DFT results

B₄CoFe₂Mn (Pm, #6)
functional: PBE
max. atomic moment: 1.59 Bohr magnetons
saturation magnetization: 0.78 T
Fermi-level spin polarization magnitude: 71 %
energy change from FM to the most stable non-FM ordering: 5 meV per magnetic atom

B₃Mo₄Ni (I4/mcm, #140)
functional: r²SCAN
E_form: -0.4 eV per atom

Al₂CuGd (R3̄m, #166)
functional: r²SCAN
ρ_calc: 6.30 g/cm³
energy relative to competing phases: 9 meV per atom
E_coh per atom: 4.26 eV per atom
N(EF): 0.36 per eV per atom

B₂C₂La (P4/mbm, #127)
functional: PBE
cell volume per atom: 12 Å^3/atom
observed: volume 11.55 Å³/atom (diffraction)

B₂LiRu₂ (I4/mmm, #139)
functional: r²SCAN
max. atomic moment: 0.22 Bohr magnetons
saturation magnetization: 0.08 T
Fermi-level spin polarization magnitude: 1 %
energy change from FM to the most stable non-FM ordering: -0.2 meV per magnetic atom

LaVN3 (Pm-3m)
functional: PBE
E_form: -0.8 eV per atom

Lu₂O₆SnSr (P2₁, #4)
functional: r²SCAN
cell volume per atom: 13 Å^3/atom

BBeIr₂Y (F222, #22)
functional: PBE
ρ_calc: 10.62 g/cm³
energy relative to competing phases: -13 meV per atom
E_coh per atom: 6.46 eV per atom
N(EF): 0.23 per eV per atom